We ran rev-vdW-DF2 on rhombohedral AlZnSr2 (space group R3m, #160) and found that its average volume per atom is 34.8 Å³ per atom.
When rhombohedral AlB4P3As2 (space group R3m, #160) (under an applied pressure of 3 GPa) is calculated with DFT (PBEsol), the average volume per atom is 13.6 Å³ per atom.
We ran HSE06 hybrid DFT on Ti3Ni2Ga (space group P4/mmm) and found that its average volume per atom is 14.1 Å³ per atom.
We ran DFT (PBEsol) on GaAs (space group Cmc21) and found that its average volume per atom is 22.7 Å³ per atom. As measured, GaAs (F-43m) has a volume of 22.59 Å³/atom (diffraction).